Simulation summary

Cd₅Se₃Te₂ (Imm2), under biaxial strain of +1.6% in the (010) plane, other dimensions fixed / HSE06 / average distance from each atom to its closest neighbor: 2.723 angstrom / smallest first-neighbour distance of cadmium: 2.689 angstrom / distance from cadmium to the furthest atom in its first coordination sphere: 2.863 angstrom
A15 Nb₃Sn / HSE06 / near-Fermi-level density of states (DOS, window half-width ≈ 0.2 eV): 1.238 states/eV per atom
NaAlPH (P6₃mc), under 5 GPa / r2SCAN (remark: without LO-TO splitting) / ω_max(Γ): 1760 cm-1
NbV₂Al₃ (C2/m) / LDA (remark: doubtful: it includes the strain energy of another functional's geometry) / formation energy referenced to the Cmmm phases of VAl and NbAl: 8.414 meV/atom
InGaBi2 (P3m1) / r2SCAN (remark: metallic, and in good metals electrons carry most of the heat; the lattice part leaves out scattering by electrons, so may be too high) / frequency of the lowest Γ-point optical mode (negative values denote imaginary frequencies): 18.39 cm-1 / isotropic average of the lattice thermal conductivity tensor at 300 K: 4.636 W m-1 K-1 / κL perpendicular to c at 300 K: 5.070 W m-1 K-1 / average lattice thermal conductivity of the isotopically pure crystal at 300 K: 4.653 W m-1 K-1
Pd3Se2 (R32), at 7.5 GPa / MACE-MPA-0 (machine-learned potential) / frequency of the lowest Γ-point optical mode (negative values denote imaginary frequencies): 97.83 cm-1
ZnSe (P6₃mc) / PBEsol / frequency of the lowest Γ-point optical mode (negative values denote imaginary frequencies): 20.91 cm-1
Sc3VO4Cl4 (Fmm2) / r2SCAN+D3(BJ) / frequency of the lowest Γ-point optical mode (negative values denote imaginary frequencies): 79.09 cm-1
Ba₂CuNiO₄ (C2/m), -1% isotropic strain within the (001) plane / PBEsol+SOC / highest spin magnetic moment among all atomic sites: 0.463 Bohr magnetons / maximum absolute m_orb over all atomic sites: 0.017 Bohr magnetons
SnReS2Se2 (P-6m2) / SCAN+rVV10 / formation energy per atom: -0.13 eV per atom
Mn₃AsTe₄ (I4̄2m) / PET-OMat-S (machine-learned potential) (remark: not the ground state) / formation energy per atom: 0.05 eV per atom
SnO₂ (C2/m) / r2SCAN (remark: without LO-TO splitting) / ω_max(Γ): 756 cm-1 [expt.: SnO2 (rutile, P42/mnm): highest zone-centre phonon = 782 cm⁻¹ (single crystal, B2g, Raman active)]
CoPt (Pmma) / RPA@PBEsol (remark: doubtful: it includes the strain energy of another functional's geometry) / formation energy per atom: -0.16 eV per atom [expt.: CoPt (P4/mmm): formation enthalpy = -25 kJ/mol (thermochemical compilation)]
In2Al2AsSb3 (Pmm2) / PET-OMat-S (machine-learned potential) / Debye temperature (elastic): 234.5 K
NiAs-type CrS, constrained to the NbS lattice / LDA / magnetic moment per atom: 1.25 μB per atom
In3GaTeSeS2 (Cm) / PBEsol+D3(BJ) / effective mass of electrons: 0.10 m0